First-principles data

## orthorhombic Rh3TiZr2 (space group Immm, #71)
r2SCAN meta-GGA results
density: 8.79 g/cm³
energy above competing phases: -5 meV/atom
cohesive energy: 6.28 eV/atom
states at Fermi level: 0.39 per eV per atom

## SnGeO4 (space group Cmmm)
the study of doping limits (r2SCAN, against HSE06's band edges) results
n-type doping limit below the conduction-band bottom: -1.80 eV
p-type doping limit above the valence-band top: 0.93 eV

## tetragonal ordered Hf0.5Ti0.5Ru(110) (space group P4/mmm, #123), slab: large
RPBE results
adsorption energy of F by RPBE: -1.731 eV

## monoclinic Sr2GeSe4 (space group P2_1/m, #11)
HSE06 hybrid DFT results
calculated least direct gap: 2.30 eV
calculated band gap with spin-orbit coupling: 2.20 eV
measured: Sr2GeSe4 (Ama2): band gap 2.0 eV (optical)

## trigonal Fe8VZr3 (space group P3m1, #156)
r2SCAN meta-GGA results
bulk modulus: 139 GPa

## triclinic Al13Fe2(101) (space group P-1, #2)
r2SCAN meta-GGA results
surface energy: 1.18 J/m2

## tetragonal Ga2TlSc5(001) (space group I4/mcm, #140)
r2SCAN+rVV10 results
surface energy: 1.49 J/m2

## cubic Al16Rh7Ti6 (space group Fm-3m, #225)
r2SCAN meta-GGA results
remark: the magnetic order is undecided
net magnetic moment: 0.02 μB/atom

## monoclinic Hg7SrCs16I8Br24 (space group Cm, #8)
HSEsol results
calculated band gap: 3.55 eV

## V6PdGa (space group Pm-3), (312) surface
r2SCAN meta-GGA results
surface energy: 2.42 J/m2

## Cu2HgSiSe4 (space group Pmn21)
r2SCAN meta-GGA results
energy of the cheapest swap of two unlike atoms: 0.32 eV

## Mg3Fe4V6O24 (space group P-1)
r2SCAN+U results
density: 3.55 g/cm³
energy above competing phases: 2 meV/atom

## tetragonal Bi2GaTe(111) (space group P4/mmm, #123)
r2SCAN+rVV10 results
remark: perhaps lowered by a distortion
surface energy: 0.33 J/m2

## trigonal La3N2(10-13) (space group P-3m1, #164)
r2SCAN+rVV10 results
work function: 2.47 eV

## Ge3Te4 (space group P212121), (100) surface
r2SCAN+rVV10 results
surface energy: 0.22 J/m2

## ZrCdZn2 (space group P4/mmm), no spin
r2SCAN meta-GGA results
volume: 18.0 Å³/atom

## tetragonal SnInCuS4 (space group I-4, #82)
r2SCAN meta-GGA results
volume: 23.8 Å³/atom

## WCr47C48 (space group P-62m)
r2SCAN meta-GGA results
volume: 8.2 Å³/atom

## monoclinic ordered CuAlSe1.5S0.5 (space group C2, #5)
r2SCAN meta-GGA results
density: 4.50 g/cm³
energy above competing phases: 4 meV/atom
cohesive energy: 3.99 eV/atom

## FeSi-type AlPd
RPA on RPBE's orbitals, for r2SCAN's lowest face results
surface energy by the RPA: 1.74 J/m²

## monoclinic GaSi3C3N (space group Pm, #6)
r2SCAN meta-GGA results
volume: 10.5 Å³/atom

## Sr7PbBi2O2 (space group I4/mmm)
r2SCAN+rVV10 results
formation energy: -1.72 eV/atom

## tetragonal Sn2Rh(110) (space group I4/mcm, #140)
r2SCAN meta-GGA results
adsorption energy of whole H2O in r2SCAN: -0.22 eV

## monoclinic Ta2Zr4C5(131) (space group C2/m, #12)
BEEF-vdW, on RPBE's structures results
adsorption energy of CO by BEEF-vdW: -2.23 eV